PBEsol run on cubic Ni₃Ga [#221] finished: net magnetization = 0.2 μB per atom; vs lab value: Ni3Ga (Pm-3m): saturation moment per atom 0.122 μB (doped with 1 at.% Fe; printed per Fe atom, magnetization)
PBEsol run on cubic PdFe [#221] (remark: not the ground state) finished: net magnetization = 1.7 μB per atom; vs lab value: Fe0.5Pd0.5 (alloy, Fm-3m): saturation moment per atom 1.586 μB
PBEsol run on hexagonal MnMoN₂ [#187] finished: net magnetization = 0.0 μB per atom
r2SCAN run on Sr3Nb2VO9 [P-3m1] finished: net magnetization = 0.2 μB per atom
PBE run on cubic W₂Co₉Ni₁₂B₆ [#225] finished: net magnetization = 0.2 μB per atom
r2SCAN run on hexagonal MnZnO₂ [#187] (remark: not the ground state) finished: net magnetization = 1.2 μB per atom
PBE+U run on Na2CoMnO4 [P2/c] finished: net magnetization = 0.4 μB per atom
rev-vdW-DF2 run on Fe2SeTe [P4mm], -2.4% biaxial strain in the (001) plane finished: net magnetization = 0.9 μB per atom
PBEsol run on monoclinic Cr₃Se₄ [#12], in the Ni₃Se₄ lattice finished: net magnetization = 1.0 μB per atom
PBE run on monoclinic Mn₃SSe₂ [#12] finished: net magnetization = 0.0 μB per atom
PBE+U run on tetragonal CuZrMoO₆ [#102] finished: net magnetization = 0.1 μB per atom
WC run on rhombohedral NiPd [#166] finished: net magnetization = 0.5 μB per atom